Compound  Space group  System  Method  Remark  Result  observed
SnGeS3  P2_1/c  -  rVV10  -  a-axis lattice constant 7.302 angstrom; unit-cell parameter b 10.23 angstrom; lattice constant c 6.980 angstrom; crystal density 3.795 g cm⁻³; ⟨d_NN⟩ 2.343 angstrom; β (conventional cell) 105.3 °  b = 10.22, c = 6.873 Å (on the paper's own axes), density 3.879 g/cm³ (monoclinic, calculated from X-ray cell)
copper hydride(10-10) surface  P6_3mc  9.8 Å thin film  PBEsol  -  surface energy γ 0.57 J/m2  -
corundum-type indium(III) oxide  R-3c  neutral O vacancy, O-rich environment, 30 atoms per supercell  PBEsol  -  formation energy 3.84 eV  -
Ge2Sb2Se5  Cm  -  HSE06  -  calculated energy band gap 0.15 eV  -
indium(110) surface  Fm-3m  11.8 Å thin film  BLYP  doubtful  density of states within about 0.2 eV of the Fermi energy 0.730 states/eV per atom  -
CsCrS2  R-3m  -  vdW-DF-cx  -  max. atomic spin moment m_s 3.145 μ_B  -
C3Si7  Imm2  -  PBEsol  doubtful: it includes the strain energy of another functional's geometry  E_f 0.09 eV atom⁻¹  -
ZrTaMoWSi8  P2  -  PBE  doubtful: it includes the strain energy of another functional's geometry  E_f -0.38 eV atom⁻¹  -
rhombohedral lithium niobate  R3c  -  AM05  -  atomic volume 10.7 Å³/atom  volume 10.62 Å³/atom (300 K, diffraction)
hafnium germanate  Cmmm  -  PBEsol  -  calculated minimum direct band gap 1.289 eV  -
ordered SnS0.5Se1.5  C2/m  two-dimensional structure, 1L  PBE+D3(BJ)  -  cleavage energy E_cl 0.35 J/m2  -
PdNiGeSi(001) surface  P2_1  16.7 Å thin film  r²SCAN+rVV10  -  work function 4.59 eV  -
RuO2  Pa-3  Cl substituting for O, 1 in 16  PBEsol  doubtful: the average over energy may be far from the value at the Fermi level itself, and can even change the other way  density of states within about 0.4 eV of the Fermi energy 0.496 states/eV per atom  -
TiTaGe2Si2  C2  (100) surface, 4.2 Å film  PBE  doubtful: it includes the strain energy of another functional's geometry  surface energy γ 1.41 J/m2  -
FeCo2(0001) surface  P-3m1  18.5 Å thin film  PBE  -  magnetic moment per atom 1.97 Bohr magnetons per atom  -
1T-SnSSe  -  two-dimensional structure, 2L  HSE06@PBE  doubtful  IP 6.31 eV  -